Computed values

* Mn$_2$Al$_2$Si (P-3m1): SCAN (remark: doubtful: it includes the strain energy of another functional's geometry) enthalpy of formation -0.2 eV per atom
* ZnRhH$_6$ (R-3): TM electronic density of states near the Fermi level (within about 0.2 eV) 0.115 states/eV per atom
* C$_2$H$_{12}$Ga$_2$N$_2$ (P2$_1$/c), shear strain of +1.5% between the [001] and [010] directions: rVV10 (remark: doubtful) direction-averaged hole mass m$_h$ (harmonic mean) 3.418 mₑ
* BaNiTe2O8 (R-3), spins up-up-down: r2SCAN magnetic moment per atom 0.1 μ_B/atom
* CrV$_2$NbN$_4$ (R3m): MACE-MPA-0 (machine-learned potential) (remark: without LO-TO splitting) highest-frequency Γ mode without LO–TO splitting 509 1/cm
* C6N4 (P21/c): DD-PBE0 theoretical E$_{gap}$ 4.9 eV
* HfSnS$_2$Te$_2$ (P-3m1), -2% equibiaxial strain in (0001): r²SCAN+D3(BJ) a 3.722 Å, length of lattice vector c 12.82 Å, calculated density 6.655 g/cc, average nearest-neighbor distance ⟨d$_{NN}$⟩ 2.713 Å, shortest bond length from Te to its first coordination sphere 2.836 Å, largest Te–ligand distance in the first coordination shell 2.836 Å
* C$_2$HCl$_5$ (Pnma), at 0.5 GPa: r²SCAN+D3(BJ) volume 20 Å³/atom
* VNi (P4/nmm): HSE06 theoretical E$_{gap}$ 0.0 eV
* rocksalt SnTe (Fm-3m): LDA volume 30 Å³/atom; vs measured: volume 31.55 Å³/atom (diffraction)
* Sr$_2$CdAg$_4$Ga$_3$ (P-4m2): r2SCAN volume 23 Å³/atom
* C22H12N2O2S (P-1), at 1.5 GPa: AK13 (remark: doubtful) direction-averaged hole mass m$_h$ (harmonic mean) 7.102 mₑ
* Sr2Ge3Se8 (C2/m), at 4 GPa: LDA volume 24 Å³/atom
* C$_{14}$H$_{18}$Br$_2$N$_2$Pd (P-1), at 6 GPa: GLLB-SC (remark: doubtful) m$_e$* 4.43 mₑ
* In$_3$Se (Imm2), lattice fixed to that of In$_3$Te: PBEsol electronic density of states near the Fermi level (within about 0.2 eV) 0.290 states/eV per atom, mean Fermi speed 8.888 10⁵ m/s
* CdAl$_7$ (Fm-3m): GAM volume 16 Å³/atom
* Ti$_3$NbCu$_3$ (R3m): SevenNet-0 (machine-learned potential) modulus of rigidity (Hill average) 14.58 GPa, E$_{VRH}$ 42.00 GPa, C11 127.7 GPa, C12 98.32 GPa, C13 104.7 GPa, C33 217.1 GPa
* Ca$_3$ZnO (Pm-3m), +2% (110) biaxial strain, out-of-plane dimension fixed: HISS electronic density of states near the Fermi level (within about 0.2 eV) 0.407 states/eV per atom, strain energy per atom 6.206 meV atom⁻¹, ⟨σ$_∥$⟩ (tension positive) 2.177 GPa
* BaAgPO$_4$ (P-42c): LDA (remark: doubtful: it includes the strain energy of another functional's geometry) enthalpy of formation -2.2 eV per atom
* ScTi$_3$N$_4$ (P6$_3$/mmc): r2SCAN theoretical E$_{gap}$ 0.0 eV
* La$_6$Cr$_6$P$_{17}$ (Fmm2): PBE maximum atom-resolved spin moment 2.930 μ_B
* LiRuC$_2$O$_6$ (R-3): rMS-RPBEl magnetic moment per atom 0.1 μ_B/atom
* GeBiTe$_3$ (P2$_1$/m): r²SCAN+rVV10 enthalpy of formation -0.1 eV per atom
* ordered Zr$_2$Te$_{2.5}$S$_{0.5}$ (C2/m), +1.5% equibiaxial strain in (010): r2SCAN volume 27 Å³/atom
* AgNaIn$_2$Te$_4$ (I-42m): evGW@r²SCAN theoretical E$_{gap}$ 1.3 eV
* ordered Cd$_{0.5}$Zn$_{0.5}$Se (Pna2$_1$): r2SCAN volume 26 Å³/atom
* Pd$_4$B (R-3m): HSE06 theoretical E$_{gap}$ 0.0 eV
* C$_2$F$_6$Se (P2$_1$/m), at 1.5 GPa: HSE06+D3 (remark: doubtful: two programs disagree under rev-vdW-DF2) volume 13 Å³/atom
* La$_2$FeGaC (P4/mmm): PBEsol+DMFT maximum PM-phase persistent d-shell moment 0.985 μ_B, maximum short-time (τ = 0) d-shell moment 2.030 μ_B, mass enhancement factor 1.933
* Ru5Ni3 (Im-3m): PET-OMat-S (machine-learned potential) (remark: doubtful: the cell is unstable against strain in DFT) C11 190.9 GPa, C12 280.4 GPa, C44 167.0 GPa
* Ti$_7$Mo$_6$ (R-3m), +1.5% (0001) biaxial strain, out-of-plane dimension fixed: MACE-MPA-0 (machine-learned potential) strain energy per atom 8.264 meV atom⁻¹, ⟨σ$_∥$⟩ (tension positive) 4.979 GPa
* Mg3CdBeSeTe4 (Cm): MACE-MPA-0 (machine-learned potential) modulus of rigidity (Hill average) 14.52 GPa, E$_{VRH}$ 38.92 GPa, Poisson's ratio (Hill) 0.340, v$_L$ (polycrystal) 3.773 km s⁻¹, S-wave velocity of the polycrystalline material 1.857 km s⁻¹, θ$_D$ from the mean sound velocity 197.8 K